DFT results

Sm₃InN (Pm3̄m) by PBE → volume 25 Å³/atom; vs experiment: volume = 23.64 Å³/atom (diffraction)